We ran PET-OMat-S (machine-learned potential) on Y2Ca2CAs2 (space group P-6m2, no. 187) and found that its mean atomic volume is 26.0 Å3/atom.
When a Bi-for-Si substitution in ordered Ge0.5Si0.5S2 (space group I-4, no. 82) (site fraction 1/5) is calculated with PET-OMat-S (machine-learned potential), the energy of substitution is 2.64 eV.
We ran DFT-LDA on a two-dimensional (2D) nanosheet of LaOBiS2 (space group P4/nmm, no. 129) (1-layer-thick film) and found that its enthalpy of formation is -1.83 eV/atom.
When orthorhombic TaLaO4 is calculated with GGA-PBEsol, the G_VRH is 69.98 GPa, the E_Hill is 178.6 GPa, the isotropic Poisson ratio (VRH) is 0.276, the polycrystalline P-wave velocity is 5.358 km/s, the vt (polycrystal) is 2.981 km/s and the Debye characteristic temperature from elastic data is 415.2 K.
We ran rev-vdW-DF2 on a two-dimensional (2D) nanosheet of ordered Sn0.5Ge0.5S (space group Pmc21, no. 26) (3 ML) and found that its cleavage energy is 0.57 J m-2.
We ran GGA-PBEsol on Fe2KAs2 (space group I4/mmm, no. 139) and found that its mean atomic volume is 18.9 Å3/atom.
When an Al-for-Mg substitution (site 3 of 3) in Zn2Mg5O7 (space group R-3m, no. 166) (with 6.67% aluminum) is calculated with GGA-PBEsol, the calculated widest gap in the density of states around EF is 2.829 eV and the calculated E_gap (HOMO-LUMO) is 0.000 eV.
We ran HSE03 on MgGeN2(10-10) (space group R-3m, no. 166) (4.3 Å thick) and found that its calculated band gap is 0.00 eV. Experiment gives MgGeN2 (Pna21) a band gap of 4.28 eV (film, optical transmittance).